Computed values

- InB3N3P [R3m]: HSE12s theoretical E_g^dir 1.189 eV, hole effective mass (harmonic mean over directions) 0.356 m_0
- Cs2ZrBr5I [I4mm]: r2SCAN+rVV10 theoretical band gap 2.63 eV
- orthorhombic MgNb2O6 [Amm2]: DFT-HSE06 theoretical E_g^dir 5.187 eV; vs experiment: MgNb2O6 (Pbcn): optical gap 4.2 eV (single crystal, 15 K, optical absorption edge)
- stannite Cu2ZnSnSe4: MACE-MPA-0 (machine-learned potential) lowest zone-center optical phonon frequency (negative if imaginary) 56.91 1/cm